Simulation summary

The (100) facet of MgCd2Zn3O6 (space group C2) (film 10.1 angstroms in thickness) was studied in MACE-MPA-0 (machine-learned potential), where its γ_surf equals 0.79 J/m2. Rb3TaO8 (space group I-42m) was studied in DFT (LDA), where its enthalpy of formation equals -1.71 eV atom⁻¹. Within DFT-r2SCAN, GeC (space group Cm) is found to have a length of lattice vector a of 5.590 Å, a b lattice parameter of 3.228 Å and a c-axis length of 13.35 Å. A neutral phosphorus-on-gallium antisite (P(Ga)) in wurtzite GaP (simulation box of 36 atoms) was studied in PBE0@PBE, where its calculated maximum gap around the Fermi energy equals 1.103 eV and its calculated ε(lowest unoccupied) − ε(highest occupied) equals 1.103 eV. As measured, GaP (P63mc) has a band gap of 2.19 eV (nanostructure, film, 10 K, photoluminescence excitation). LiNbO3 (space group C2/m) was studied in DFT-HSE06, where its calculated electronic band gap equals 5.08 eV. As measured, LiNbO3 (R3c) has an optical gap of 3.95 eV (taking the gap as indirect, at an unstated temperature, by optical absorption, on a near-stoichiometric single crystal). RuAl (space group P213) was studied in DFT-PBEsol (remark: doubtful: it includes the strain energy of another functional's geometry), where its enthalpy of formation equals -0.42 eV atom⁻¹. As measured, RuAl (Pm-3m) has a formation enthalpy of -120 kJ/mol. Within DFT-PBEsol, the (110) facet of B2 GdCd (film 21.0 angstroms in thickness) (remark: doubtful) is found to have an average DOS within approximately ±0.2 eV of the Fermi level of 1.309 states/eV per atom and a spin polarization ratio near the Fermi energy of -3.74 %. A freestanding sheet of Sn2GeSe6 (space group P-31m) (1-layer) was studied in r²SCAN+D3(BJ), where its E_vac − E_CBM equals 5.38 eV. In3AlSe4 (space group P3m1) was studied in vdW-DF2, where its reciprocal of the direction-averaged inverse hole effective mass equals 0.193 m0. Within DFT-PBE, the (100) surface of RuNiGe2 (space group P21) (14.3 Å film) is found to have an average nearest-neighbor distance of 2.438 Å, a film thickness measured between the outermost atomic centers of 12.90 Å and a shortest interatomic distance d_min of 2.375 Å. Within DFT-PBEsol, the (100) facet of MgCd4SSe4 (space group Imm2) (film 8.5 angstroms in thickness) is found to have an ionisation energy of 5.81 eV. Within DFT-PBEsol, wurtzite MgTe (space group P63mc) is found to have a mean atomic volume of 33.4 Å³/atom. As measured, it has a volume of 33.00 Å³/atom (diffraction).